Calculated properties

According to PBEsol, Au substituting for Cd (site 2 of 2) in Cd5HgSe6 (P31m) (1 in 15) has a lattice constant a of 7.446 Å, a lattice constant c of 7.042 Å, a mean distance from the doped site to its 4 nearest neighbours of 2.560 Å and a change in volume per atom of -0.710 %.

According to r2SCAN, TiAu2 (I4/mmm) has a lattice constant a of 3.434 Å and a lattice constant c of 8.581 Å. As measured, it has a = 3.419 Å.

At the r2SCAN level, LaY4In5 (P4/mmm) shows a lattice constant a of 3.777 Å and a lattice constant c of 19.16 Å.

At the r2SCAN level, Sc3Ir2In3 (P-62m) shows a lattice constant a of 7.451 Å and a lattice constant c of 3.291 Å.

At the r2SCAN level, a Pb substitutional on Bi in La6Bi2AsTe3 (P-1) (1 out of 6) shows a lattice constant a of 4.589 Å, a lattice constant b of 9.232 Å, a lattice constant c of 10.29 Å, a mean distance from the doped site to its 6 nearest neighbours of 3.221 Å and a change in volume per atom of 0.097 %.

According to r2SCAN, a Mg substitutional on Ge in stannite Cu2CdGeSe4 (1 out of 5) has a lattice constant a of 5.759 Å, a lattice constant c of 11.21 Å, a mean distance from the doped site to its 4 nearest neighbours of 2.534 Å and a change in volume per atom of 0.660 %.

According to r2SCAN, a Cd substitutional on Sb in Zr4Bi2Sb (I-42d) (1 out of 4) has a lattice constant a of 8.742 Å, a lattice constant c of 8.797 Å, a mean distance from the doped site to its 8 nearest neighbours of 3.041 Å and a change in volume per atom of -0.255 %.

At the r2SCAN level, Cs2IrClBr5 (I4mm) shows a lattice constant a of 7.443 Å, a lattice constant c of 11.01 Å, a density of 4.863 g/cm³, a mean distance to the nearest neighbour of 2.735 Å and a shortest distance between two atoms of 2.366 Å.

At the r2SCAN level, a Se substitutional on C (next to 6 Ta) in Ta2Nb3C2N3 (P3m1) (1 out of 8) shows a lattice constant a of 3.010 Å, a lattice constant c of 14.53 Å, a mean distance from the doped site to its 6 nearest neighbours of 2.415 Å and a change in volume per atom of 2.878 %.

According to r2SCAN+rVV10, MnSn2O2Cl2 (C2/m) (remark: not the ground state) has a lattice constant a of 12.05 Å, a lattice constant b of 3.579 Å, a lattice constant c of 7.889 Å, a density of 4.698 g/cm³, a mean distance to the nearest neighbour of 2.250 Å and a β of the conventional cell of 124.8 °.

According to r2SCAN, an As substitutional on Ge in VWGeSi3 (P4mm) (1 out of 4) has a lattice constant a of 3.202 Å, a lattice constant c of 7.861 Å, a mean distance from the doped site to its 10 nearest neighbours of 2.667 Å and a change in volume per atom of 0.039 %.

At the r2SCAN level, an In substitutional on Ge in Ge2N2O (Cmc2_1) (1 out of 16) shows a lattice constant a of 9.450 Å, a lattice constant b of 5.795 Å, a lattice constant c of 5.164 Å, a mean distance from the doped site to its 4 nearest neighbours of 2.067 Å and a change in volume per atom of 2.425 %.

According to PBEsol, GdNiAl4Ge2 (R-3m) has a lattice constant a of 4.066 Å and a lattice constant c of 30.73 Å. In the lab, it shows a = 4.095, c = 30.973 Å (polycrystal, Guinier powder X-ray diffraction).

According to r2SCAN, Br substituting for P in zinc-blende AlP (F-43m) (3.7% Br) has a lattice constant a of 5.490 Å, a mean distance from the doped site to its 4 nearest neighbours of 2.726 Å and a change in volume per atom of 0.607 %.

According to HSE06, SiGe (P2_1/m) has a lattice constant a of 6.799 Å, a lattice constant b of 3.928 Å, a lattice constant c of 9.621 Å, a density of 3.905 g/cm³, a mean distance to the nearest neighbour of 2.388 Å and a β of the conventional cell of 90.02 °.

At the PBEsol level, Gd2ZrO5 (Cmcm) shows a lattice constant a of 4.110 Å, a lattice constant b of 11.34 Å, a lattice constant c of 10.89 Å, a density of 6.352 g/cm³, a mean distance to the nearest neighbour of 2.128 Å and a shortest distance between two atoms of 2.025 Å.

According to r2SCAN, a Te substitutional on Se in Pb2Cd2S3Se (R-3m) (1 out of 4) has a lattice constant a of 4.076 Å, a lattice constant c of 40.34 Å, a mean distance from the doped site to its 6 nearest neighbours of 3.124 Å and a change in volume per atom of 1.198 %.

At the PBEsol level, a Zn substitutional on Al (site 1 of 2) in MnAl3 (I4/mmm) (1 out of 27) shows a lattice constant a of 3.746 Å, a lattice constant c of 7.812 Å, a mean distance from the doped site to its 12 nearest neighbours of 2.681 Å and a change in volume per atom of -0.420 %.

At the rVV10 level, an Ag substitutional on Sb in Sb2Se2Te (R-3m) (1 out of 14) shows a lattice constant a of 4.197 Å, a lattice constant c of 29.14 Å, a mean distance from the doped site to its 6 nearest neighbours of 2.986 Å and a change in volume per atom of -2.166 %.

At the HSE06 level, Cs4Al4AsTe7 (P1) (long dopant–dopant distance) shows a lattice constant a of 10.59 Å, a lattice constant b of 10.63 Å, a lattice constant c of 14.04 Å and a shortest distance between the two As atoms of 6.540 Å.

According to r2SCAN, a Sr substitutional on Na (4-fold site) in Na2Ga2O2SSe (Pm) (1 out of 8) has a lattice constant a of 5.709 Å, a lattice constant b of 3.837 Å, a lattice constant c of 7.247 Å, a mean distance from the doped site to its 2 nearest neighbours of 2.462 Å and a change in volume per atom of 3.824 %.

According to HSE06, BaSrNCl (R3m) has a lattice constant a of 3.978 Å and a lattice constant c of 22.13 Å.

According to r2SCAN, a Fe substitutional on Pt in Cr3Si-type Mo3Pt (1 out of 8) has a lattice constant a of 4.976 Å, a mean distance from the doped site to its 12 nearest neighbours of 2.741 Å and a change in volume per atom of -0.521 %.

According to r2SCAN, a W substitutional on Nb (next to 2 Cu and 12 Nb) in Nb3Cu2 (I4/mmm) (1 out of 15) has a lattice constant a of 3.275 Å, a lattice constant c of 14.49 Å, a mean distance from the doped site to its 14 nearest neighbours of 2.949 Å and a change in volume per atom of -0.634 %.